First-principles data

PET-MAD-S 1.6 (machine-learned potential) gives Be2Hf in No. 191 (+2.25% uniaxial strain parallel to [11-20]) a volume per atom of 13.3 Å^3/atom.
MACE-MPA-0 (machine-learned potential) predicts that Sc4SnAsTe2 in No. 10 has a formation energy of -1.09 eV per atom.
PBEsol predicts that ordered PbSe0.8Te0.2 in No. 187 has a directionally averaged hole effective mass (harmonic mean) of 0.286 m0 and an energy per atom referenced to the P3m1 atomic arrangement of -0.510 meV atom⁻¹.
PBEsol predicts that CuAuSn6 in No. 148 has a mean density of states in a window of roughly ±0.2 eV centred on EF of 0.452 states/eV per atom.
r2SCAN predicts that CaFeOTe in No. 11 ((001)-plane biaxial strain: +1%) has a largest atomic spin magnetic moment of 3.417 μ_B, a strain energy of 1.432 meV atom⁻¹ and an average in-plane normal stress (+ tensile, − compressive) of 1.229 GPa.
revM11 gives SrAl2O4 in P21 (-1% biaxial strain in the (010) plane) a calculated band gap of 11.50 eV. In experiments on unstrained SrAl2O4 (P21), the optical gap is 6.5 eV (onset of fundamental absorption in VUV spectra).
r2SCAN predicts that cubic potassium hexabromotellurate(IV) in No. 225 (-1% uniaxial strain parallel to [001]) has an average electron effective mass of 0.39 m0.
r2SCAN predicts that FePtCu2 in No. 119 has a mean density of states in a window of roughly ±0.2 eV centred on EF of 0.581 states/eV per atom, an average vF of 3.406 10⁵ m/s, a spin polarisation of the electronic states near the Fermi level of -58.68 %, a largest atomic spin magnetic moment of 3.352 μ_B and an atomic orbital magnetic moment (most magnetic element) of 0.053 μ_B.
HSE06 predicts that TaAu3 in Pmmn (on the lattice of ZrAu3) has a calculated band gap of 0.00 eV.
LDA gives SrYAgSe3 in No. 63 an average electron effective mass of 0.68 m0.
HSE06 gives V10CuAu in C2/m (+4.5% shear strain between [010] and [100]) a calculated band gap of 0.00 eV.
rSCAN gives YNiIn5 in No. 123 a mean density of states in a window of roughly ±0.2 eV centred on EF of 0.434 states/eV per atom.
r2SCAN gives Sr4RhAg3 in No. 166 (with the lattice vectors of Ca4RhAg3) a K0 of 72 GPa.
AM05 predicts that YRh2GaGe in P4/nmm (remark: doubtful: it includes the strain energy of another functional's geometry) has a formation energy of -0.88 eV per atom.
PBEsol predicts that Fe7Ga3 in C2/m has a formation energy of -0.13 eV per atom.
r²SCAN+D3(BJ) gives SnHfS2Se2 in No. 12 a volume per atom of 24.6 Å^3/atom.